formula & symmetry & lab value & method & remark & net moment [μB per atom] \\
\hline
Sr2(AsO4)Cl & Pbcm & - & r2SCAN & - & 0.0 \\
Ta35AgTe5Se5 & P4 & - & r2SCAN+rVV10 & - & 0.0 \\
MnFe2Ge & No. 123 & MnFe2Ge (hexagonal DO19, P63/mmc): saturation moment per atom = 1.212 μB (5 K, vibrating sample magnetometry) & r2SCAN & - & 1.9 \\
Al9Ba2 & No. 63 & - & r2SCAN & - & 0.0 \\
Be2SrAs2 & No. 164 & - & r2SCAN & - & 0.0 \\
TlRh3O6 & Cmcm & - & r2SCAN & the magnetic order is undecided & 0.1 \\
GdSiS3 & No. 14 & - & r2SCAN & the magnetic order is undecided & 0.0 \\
TlPdAc & No. 189 & - & r2SCAN & - & 0.0 \\
AgLi2Sb & No. 63 & - & r2SCAN+rVV10 & - & 0.0 \\
InGa3Sb2As2 & C2 & - & r2SCAN+rVV10 & - & 0.0 \\
V2CrAlO6 & No. 146 & - & HSE06 & - & 0.0 \\
A-site-ordered perovskite Fe4Cu3LaO12 & - & - & r2SCAN+U & - & 0.0 \\